First-principles data

| Compound | Symmetry | Case | Theory | Remark | Result | lab value |
|---|---|---|---|---|---|---|
| PdPtAu$_{2}$ | P$\bar{6}$m2 | 1 + 1 superlattice | DFT (PBEsol) | - | formation energy 0.01 eV per atom | - |
| CrFeC2 | P-6m2 | - | PET-OMat-S (machine-learned potential) | - | formation energy 0.26 eV per atom | - |
| GeSiO$_{4}$ | P2$_{1}$ | - | DFT (PBE) | doubtful | hole mass (harmonic mean over directions) 2.801 m_e | - |
| CsRbSnCl6 | F-43m | 1 + 1 superlattice | PET-OMat-S (machine-learned potential) | - | elastic Debye temperature 127.3 K | - |
| TiNbRe$_{2}$ | C2/m | - | DFT (PBE) | - | computed band gap 0.00 eV | - |
| Mn$_{6}$ZnHgCN | P4/mmm | 2 + 2 superlattice | MACE-MPA-0 (machine-learned potential) | - | formation energy -0.10 eV per atom | - |
| FeNiB$_{2}$ | Amm2 | - | DFT (PBEsol) | - | volume 7.8 Å³ per atom | - |
| AlGaPAs | P$\bar{4}$m2 | 4 + 4 superlattice | GFN1-xTB (tight binding) | - | volume 22.2 Å³ per atom | - |
| Cd$_{2}$STe | P$\bar{4}$m2 | - | PET-MAD-S 1.6 (machine-learned potential) | - | formation energy -0.67 eV per atom | - |
| SnGe$_{3}$S$_{2}$Se$_{2}$ | Pm | - | rev-vdW-DF2 | - | mean electron effective mass 0.24 electron masses | - |
| cadmium(II) chloride | - | sheet, two layers, turned 180°, Cl over Cl | PBE+D3(BJ) | - | electron affinity 4.14 eV | - |
| GaZnSb | F$\bar{4}$3m | - | MACE-MPA-0 (machine-learned potential) | - | volume 24.1 Å³ per atom | - |
| 2H-CuScO2 | P63/mmc | - | PW91 | doubtful: it includes the strain energy of another functional's geometry | formation energy -2.41 eV per atom | - |
| MoSSe | - | sheet, two layers, parallel, S over a hollow | PBE+D3(BJ) | doubtful | electron affinity 3.57 eV | - |
| TaNbCN | P3m1 | 2 + 2 superlattice | DFT (PBE) | - | volume 11.3 Å³ per atom | - |
| PdNiGeSi | Pmm2 | - | r2SCAN meta-GGA | - | density 8.103 g/cm³; mean distance to the nearest neighbour 2.371 Å; lattice constant a 3.284 Å; lattice constant b 3.347 Å; lattice constant c 4.956 Å; mean distance from Pd to its 12 nearest neighbours 2.756 Å | - |
| Zr$_{2}$S$_{2}$SeTe | Cm | - | rev-vdW-DF2 | - | volume 25.2 Å³ per atom | - |
| Zn$_{2}$C$_{2}$Co$_{3}$Ni$_{3}$ | R$\bar{3}$m | 1 + 1 superlattice | SevenNet-0 (machine-learned potential) | - | volume 10.6 Å³ per atom | - |
| InGa$_{2}$AlAs$_{4}$ | Pm | - | GW (G₀W₀@PBE) | - | computed band gap 0.96 eV | - |
| CoRhNi$_{2}$Cu$_{2}$ | Pmm2 | 1 + 1 superlattice | DFT (PBEsol) | - | density of states within about 0.4 eV of the Fermi level 1.221 states/eV per atom; spin polarisation near the Fermi level -49.21 %; largest spin moment on one atom 1.705 μB | - |
| Al$_{2}$LaSbO$_{6}$ | P4/mmm | 2 + 2 superlattice | MACE-MPA-0 (machine-learned potential) | - | formation energy -2.73 eV per atom | - |
| Mn$_{2}$SbAs | P$\bar{3}$m1 | 2 + 2 superlattice | MACE-MPA-0 (machine-learned potential) | - | formation energy -0.16 eV per atom | - |
| indium monoselenide | - | sheet, two layers, turned 180°, Se over a hollow | HSE06@PBE | - | ionization potential 5.95 eV | - |
| PdPtGeSi | P21 | 2 + 2 superlattice | DFT (PBE) | - | density 10.44 g/cm³; mean distance to the nearest neighbour 2.484 Å; lattice constant a 5.772 Å; lattice constant b 6.152 Å; lattice constant c 7.204 Å; β of the conventional cell 90.10 ° | - |
| tungsten diselenide | - | sheet, two layers, parallel, Se over W | r2SCAN meta-GGA | doubtful | electron affinity 3.69 eV | - |
| PtSSe | - | sheet, two layers, turned 180°, Se over Se | DFT-LDA | doubtful | electron affinity 5.44 eV | - |
| La$_{2}$Te$_{2}$BrCl | P2$_{1}$/c | 2 + 2 superlattice | DFT (PBE) | - | mean electron effective mass 0.55 electron masses | - |
| matlockite-type BaFI | P4/nmm | - | r2SCAN meta-GGA | - | volume 29.4 Å³ per atom | volume 28.74 Å³/atom (diffraction) |
| InGaNAs | Pc | 2 + 2 superlattice | MACE-MPA-0 (machine-learned potential) | - | bulk modulus 72 GPa | - |
| MoVS2TeSe | P3m1 | 2 + 2 superlattice | DFT-LDA | doubtful: it includes the strain energy of another functional's geometry | formation energy -0.77 eV per atom | - |
| GST124 | - | sheet | rev-vdW-DF2 | - | formation energy -0.06 eV per atom | - |
| Ta$_{2}$Mo | Fmmm | - | DFT (PBE) | - | density of states within about 0.4 eV of the Fermi level 0.907 states/eV per atom | - |